First-principles data

wurtzite aluminum arsenide (#186), ε_biax = -3% in the (0001) plane; PBEsol; computed bandgap energy: 1.34 eV; vs measured: unstrained AlAs (phase not stated): band gap = 2.22 eV (77 K, indirect, excitonic gap, photoluminescence)
trigonal Te (P3121), +1.5% biaxial strain in the (10-10) plane; HSE06+D3(BJ); computed bandgap energy: 0.56 eV; vs measured: unstrained Te (P3121): band gap = 0.33 eV (0 K)
BaSrZrHfO6 (F-43m); PBE0@PBE; computed bandgap energy: 5.98 eV
WZrS4 (C2); PBE; computed bandgap energy: 0.00 eV
anti-CdCl2-type Cs2O (R-3m), at 2 GPa; PBE; computed bandgap energy: 1.53 eV; vs measured: Cs2O (R-3m) at ambient pressure: band gap = 1.65 eV (powder, 4.2 K, optical absorption)
O₆Si₂Sn (#5), +2% strain applied along the [001] axis; rev-vdW-DF2; computed bandgap energy: 3.19 eV
ordered MgBr₁.₅I₀.₅ (#156), +1.5% strain applied along the [11-20] axis; GW (G0W0 from PBE); computed bandgap energy: 4.70 eV
cubic perovskite CaHfO3 (Pm-3m); GW (G0W0 from LDA); computed bandgap energy: 5.56 eV
C₇Mo₆W (#187), 6 GPa; PBE; computed bandgap energy: 0.00 eV
ordered W₀.₅Mo₀.₅S₀.₅Te₁.₅ (#156), -2% strain applied along the [1-100] axis; HSE06@PBE; computed bandgap energy: 0.90 eV
ordered InSe₀.₅S₀.₅ (#187), P-6m2 ordering, 33% unlike pairs; HSE06@PBE; computed bandgap energy: 1.07 eV
orthorhombic tridymite (SiO2) (C2221), +1.5% uniaxial strain along [010]; revPBE; computed bandgap energy: 5.81 eV; vs measured: unstrained SiO2 (phase not stated): band gap = 9.0 eV (indirect)
AgLiPd₂ (#225); r2SCAN; computed bandgap energy: 0.00 eV
sudovikovite (platinum diselenide); HSE03; computed bandgap energy: 0.00 eV; vs measured: PtSe2 (1T, P-3m1): band gap = 0.62 eV (film, bilayer, scanning tunneling spectroscopy)
VNb2TaO8 (Pm), +6.75% shear strain between [010] and [100]; r2SCAN; computed bandgap energy: 0.00 eV
NaKO (F-43m); r2SCAN+D3(BJ); computed bandgap energy: 2.12 eV
ZrSiO4 (R-3m), at 4 GPa; SCAN; computed bandgap energy: 4.13 eV; vs measured: ZrSiO4 (I41/amd) at ambient pressure: band gap = 7.1 eV (estimate from synchrotron-excited luminescence spectra)
AuBiHg₂ (#216); PBEsol; computed bandgap energy: 0.00 eV
wurtzite SiGe (P63mc), +2.4% uniaxial strain along [11-20]; HSE06 (remark: doubtful: the step to a band edge, which was taken from another method's bands, may not hold here); computed bandgap energy: 0.66 eV; vs measured: Si0.5Ge0.5 (alloy, amorphous): optical gap = 1.45 eV (film, hydrogenated a-Si,Ge:H, about 50 at.% Ge, glow discharge, Tauc plot)
Be3ZnS3Se (R3m); PBE+D3; computed bandgap energy: 1.50 eV
HfNbO₄ (#115), 10 GPa; revPBE; computed bandgap energy: 0.00 eV
rubidium trisulfide (#36); HSE06@PBE; computed bandgap energy: 2.32 eV
AgMo (#65), +2.4% strain applied along the [100] axis; r2SCAN; computed bandgap energy: 0.00 eV
BaBiClO₂ (#63); PBE0@PBE; computed bandgap energy: 5.22 eV; vs measured: band gap = 3.71 eV (powder, UV-vis diffuse reflectance)